First-principles data

ceria (CeO2) (Fm-3m) | GGA-PBEsol | volume 13 Å³ per atom [observed: volume 13.20 Å³/atom (diffraction)]
rhombohedral RuCo3Ag (R3m), at 4 GPa | GGA-PBEsol | volume 12 Å³ per atom
hexagonal UAgGa (P63/mmc) | GGA-PBEsol | lattice constant a 4.804 Å | lattice constant c 5.613 Å | density 12.30 g/cm³ | mean distance to the nearest neighbour 2.785 Å
orthorhombic V6WFe (Amm2) | r2SCAN+rVV10 | density of states within about 0.2 eV of the Fermi level 1.060 states/eV per atom
Na2IrF6 (P-31m), +1% biaxial strain in the (0001) plane | r²SCAN | volume 13 Å³ per atom
rhombohedral Ag3VSSe3 (R3m) | HSE12s | lowest optical phonon at the zone centre (negative if imaginary) 33.26 cm⁻¹
Ca2OF2 (P-3m1) | LDA (remark: without LO-TO splitting) | top optical phonon 416 cm⁻¹
hexagonal Ni3Sn | GGA-PBEsol | volume 12 Å³ per atom [observed: volume 12.89 Å³/atom (diffraction)]
cubic CaMgYTaO6 (F-43m) | rMS-RPBEl | energy of formation -2.7 eV per atom
MgZrCd (P4/nmm) | HSE | density of states within about 0.2 eV of the Fermi level 0.487 states/eV per atom | shear modulus (Hill average) 33.13 GPa | Young's modulus (Hill average) 84.55 GPa | elastic constant C11 101.2 GPa | elastic constant C12 45.62 GPa | elastic constant C13 50.99 GPa
BaCaMnO4 (I4mm) | r2SCAN-L | net moment 0.0 μB per atom
orthorhombic Ru2Pd3Pt3 (C222) | PBEsol+SOC | volume 14 Å³ per atom
monoclinic Cr3Au7 (C2/m) | HSE (remark: not the ground state) | net moment 1.3 μB per atom
trigonal Hg3Zn3S4Se2 (P3m1) | PET-OMat-S+D3(BJ) (machine-learned potential) | volume 24 Å³ per atom
Cd4BeSTe4 (R3m) | r2SCAN+SOC | volume 31 Å³ per atom
orthorhombic CoPtPb8 (C222) | PET-OMat-S (machine-learned potential) | energy of formation 0.0 eV per atom
Cu2CdSiS4 (Aem2) | r²SCAN | density 4.221 g/cm³ | mean distance to the nearest neighbour 2.222 Å | lattice constant a 7.561 Å | lattice constant b 7.613 Å | lattice constant c 10.82 Å [observed: Cu2CdSiS4 (orthorhombic, Pmn21): density 4.27 g/cm³ (X-ray density)]
trigonal Mg6Co2Ag (P-3m1) | r²SCAN | volume 18 Å³ per atom
monoclinic C2N4O4S3 (C2/c), at 4.5 GPa | r2SCAN+D3(BJ) | lattice constant a 12.68 Å | lattice constant b 8.025 Å | lattice constant c 7.767 Å | density 2.467 g/cm³ | mean distance to the nearest neighbour 1.376 Å | shortest distance from S to its first shell of neighbours 1.557 Å [observed: C2N4O4S3 (C2/c): b = 8.436 Å (single crystal, 293 K, single-crystal X-ray diffraction, on the paper's own axes)]
orthorhombic GaAlPAs (Pmm2) | GGA-PBEsol | volume 21 Å³ per atom
hexagonal K2ZrF6 (P-62m), on the lattice of K2UF6 | GGA-PBEsol | elastic constant C33 83.26 GPa | elastic constant C44 11.03 GPa | Poisson's ratio (Hill average) 0.265 | longitudinal speed of sound in a polycrystal 3.931 km/s | transverse speed of sound in a polycrystal 2.224 km/s | elastic Debye temperature 297.3 K
tetragonal CsRbK2Sr4Bi4 (I4mm), -0.8% biaxial strain in the (001) plane | HSE | theoretical band gap 1.2 eV
trigonal In2AlN2Sb (P-3m1) | TASK | density of states within about 0.2 eV of the Fermi level 0.151 states/eV per atom
CaScMg4Cu4 (P-1) | PBEsol+U+SOC | theoretical band gap 0.0 eV
MgZr2Pt4Zn (R-3m) | MS-PBEl (remark: doubtful: it includes the strain energy of another functional's geometry) | energy of formation -0.9 eV per atom
orthorhombic CuNi (Pmma), on the lattice of CuPt | TM | net moment 0.2 μB per atom
CsCl-type MnV | HSE | theoretical band gap 0.0 eV
rhombohedral SrZrO3 (R-3c) | HSE | theoretical smallest direct gap 5.414 eV
rhombohedral V6C3B (R3), on the lattice of V6C3N | r²SCAN | density of states within about 0.2 eV of the Fermi level 0.504 states/eV per atom
orthorhombic Hf4TiMo (Amm2), at 8 GPa | HSE | theoretical band gap 0.0 eV
monoclinic Pb4AtI7 (Cm) | HSE (remark: doubtful: it includes the strain energy of another functional's geometry) | energy of formation -0.8 eV per atom
triclinic Mg2ZnCdO4 (P1), P1 order | vdW-DF (remark: doubtful: it includes the strain energy of another functional's geometry) | energy of formation -2.1 eV per atom